Computed values

Calculations on NaCl-type indium monoselenide with GGA-PBEsol yield a density of states within about 0.2 eV of the Fermi energy of 0.482 states/eV per atom.
With SevenNet-l3i5 (machine-learned potential), we obtain for Ni3CuAl4 in #166 (under biaxial strain of -1% in the (0001) plane) an average volume per atom of 12.1 Å³/atom.
With revPBE, we obtain for La2MnAlO6 in #12 (remark: doubtful: it includes the strain energy of another functional's geometry) a formation energy of -2.68 eV/atom.
Calculations on 1T-tin diselenide in #164 with r2SCAN+SOC yield a calculated minimum vertical band gap of 1.202 eV. As measured, SnSe2 (P-3m1) has a smallest direct gap of 1.62 eV (optical measurement).